[hybrid DFT (HSE06)] (100)-oriented HfAu5 surface (C2/m), 8.8 Å film: density of states N(E) averaged over approximately EF ± 0.2 eV = 0.343 states/eV per atom
[DFT (PBEsol)] LaY4Al2 (R-3m): elastic modulus C33 = 114.9 GPa, elastic modulus C44 = 28.79 GPa, VRH Poisson's ratio = 0.271, polycrystalline longitudinal sound velocity = 4.294 km/s, polycrystalline shear wave velocity = 2.408 km/s, elastic-constant Debye temperature TD = 265.7 K
[DFT (PBEsol)] TaNb3C2 (Pmn2_1), neutral vacancy on the Nb sublattice (V_Nb) (site 1 of 3), 24-atom cell, from the pure elements: E_form = 5.09 eV
[r2SCAN+SOC] Mg2Sc2Au3Zn (P-4m2), neutral vacancy on the Au sublattice (V_Au) (site 3 of 3), 32-atom cell, from the pure elements (remark: doubtful: it includes the strain energy of another functional's geometry): E_form = 2.20 eV
[DD-RSH-CAM] KTaO3 (Pm-3m): calculated maximum gap around the Fermi energy = 4.213 eV, calculated gap between the highest occupied and lowest unoccupied levels = 4.213 eV; vs measured: band gap 3.5 eV (n-type)
[HSE12] (100)-oriented Sn2MnTe4 surface (C2/m), 13.5 Å film: maximum spin magnetic moment on a single atom = 4.386 μ_B
[rVV10] SnNb2MoS8 (P3m1): density of states N(E) averaged over approximately EF ± 0.4 eV = 0.390 states/eV per atom, DOS spin polarization near EF = -7.45 %, maximum spin magnetic moment on a single atom = 0.380 μ_B
[DFT (PBEsol)] Mg8ScPt6 (R-3), neutral vacancy on the Pt sublattice (V_Pt), 30-atom cell, from the pure elements: E_form = 1.82 eV
[DFT (PBEsol)] rock-salt InP (Fm-3m), Cl substituting for P, 1 in 16: substitution energy = -2.06 eV
[HSEsol] (100)-oriented HfRuPdGa surface (I-4m2), 10.5 Å film: E_vac − EF = 4.22 eV
[DFT (r2SCAN)] (11-20)-oriented Sc2Au4ZnGa surface (R-3m), 4.6 Å film: ⟨dNN⟩ = 2.683 angstrom, distance between the top and bottom atomic planes of the slab = 2.935 angstrom, smallest interatomic separation = 2.649 angstrom
[DFT (PBEsol)] Na3TeF (Pm-3m): bulk modulus B0 = 32 GPa
[rVV10] (101)-oriented Ni2TlSe2 surface (I4/mmm), 11.0 Å film: calculated energy gap = 0.00 eV; vs measured: bulk Ni2TlSe2 (I4/mmm): band gap 0 eV (a metal, no gap)
[DFT (r2SCAN)] (010)-oriented Ca2ScSbO6 surface (P2_1/c), 11.3 Å film: ionisation energy = 6.41 eV
[rSCAN] CsRbMgMnF6 (Pmmm): maximum spin magnetic moment on a single atom = 4.619 μ_B
[hybrid DFT (HSE06)] (100)-oriented Ti2BN surface (Cmcm), 4.7 Å film (remark: doubtful: it includes the strain energy of another functional's geometry): surface energy σ = 3.19 J/m^2
[r2SCAN+D3(BJ)] 2H-MoSSe, two-dimensional structure, 1 layer (remark: doubtful): CBM depth below vacuum = 4.53 eV
[DFT (PBEsol)] stannite Cu2ZnSiTe4, Ni atom occupying a Zn lattice site (Ni_Zn), 1 in 4 (remark: doubtful: the moment doesn't fit the electron count, so bands are partly filled on this k-mesh): total spin magnetic moment of the cell = 0.593 μ_B, maximum spin magnetic moment on a single atom = 0.263 μ_B
[vdW-DF2] (010)-oriented Pt5AgZn6 surface (Cmmm), 6.0 Å film: density of states N(E) averaged over approximately EF ± 0.2 eV = 0.332 states/eV per atom
[DFT (r2SCAN)] La2PdZnO6 (R-3), Ga substituting for Zn, 1 in 4: lattice constant a = 5.675 angstrom, c lattice constant = 13.33 angstrom, avg. dopant–NN distance (6 neighbors) = 1.979 angstrom, lattice volume change on a per-atom basis = 0.085 %
[DFT (r2SCAN)] (110)-oriented NbPt2 surface (I4/mmm), 9.6 Å film: density of states N(E) averaged over approximately EF ± 0.2 eV = 0.558 states/eV per atom
[DFT (r2SCAN)] MgCdSi2P4 (I-4), Hg substituting for Cd, 1 in 4: lattice constant a = 5.692 angstrom, c lattice constant = 10.36 angstrom, avg. dopant–NN distance (4 neighbors) = 2.575 angstrom, lattice volume change on a per-atom basis = -0.046 %
[hybrid DFT (HSE06)] Ti3Cu3S8 (R-3m): E_f = -1.02 eV/atom
[r2SCAN0] PbSi2Ge2O9 (Ama2): calculated energy gap = 5.73 eV
[BEEF-vdW] (11-20)-oriented YAlCO surface (P6_3mc), 6.9 Å film: CBM depth below vacuum = 2.47 eV
[DFT (r2SCAN)] ZrNiInSe3 (Cmcm), neutral vacancy on the Ni sublattice (V_Ni), 36-atom cell: average outward displacement of the defect's nearest neighbors = 0.037 angstrom, largest displacement magnitude among host-lattice atoms = 0.178 angstrom
[HSEsol] CuAgGa4As2Te4 (C222): calculated energy gap = 0.60 eV
[DFT-LDA] MnCo3Al2 (P-3m1): density of states N(E) averaged over approximately EF ± 0.4 eV = 0.673 states/eV per atom, DOS spin polarization near EF = 51.37 %, maximum spin magnetic moment on a single atom = 2.634 μ_B
[SCAN+rVV10] CuAgGe2P2S2 (Pm): calculated energy gap = 0.00 eV
[DFT (r2SCAN)] (110)-oriented MgAgBi surface (F-43m), 11.7 Å film: ⟨dNN⟩ = 2.804 angstrom, distance between the top and bottom atomic planes of the slab = 9.978 angstrom, smallest interatomic separation = 2.671 angstrom
[DFT (PBEsol)] Mg6YTi (P4/mmm): DOS spin polarization near EF = 2.48 %, maximum spin magnetic moment on a single atom = 1.282 μ_B
[hybrid DFT (HSE06)] LaCO (C2/m), P atom occupying a C lattice site (P_C), 1 in 8: lattice constant a = 7.081 angstrom, b = 4.015 angstrom, c lattice constant = 7.468 angstrom, average distance from the impurity site to its closest neighbour = 1.612 angstrom, lattice volume change on a per-atom basis = 2.416 %